Computed values

When orthorhombic CsNO4P2 (Pmn21) is calculated with DFT (r2SCAN), the ρ_calc is 3.23 g cm⁻³, the formation energy ΔEcp relative to the most competing phases is 4 meV atom⁻¹ and the cohesive energy is 4.96 eV/atom.
When orthorhombic BiBrO2Pb (Cmcm) is calculated with r²SCANh, the calculated energy band gap is 3.00 eV. Experiment gives BiBrO2Pb (alloy, I4/mmm) a band gap of 2.47 eV (optical absorption edge).
We ran DFT (r2SCAN) on GdIr3 (Pm-3m) and found that its bulk modulus K is 222 GPa.
We ran DFT (r2SCAN) on monoclinic Eu3Ga2 (C2/c) and found that its E_form is -0.47 eV/atom.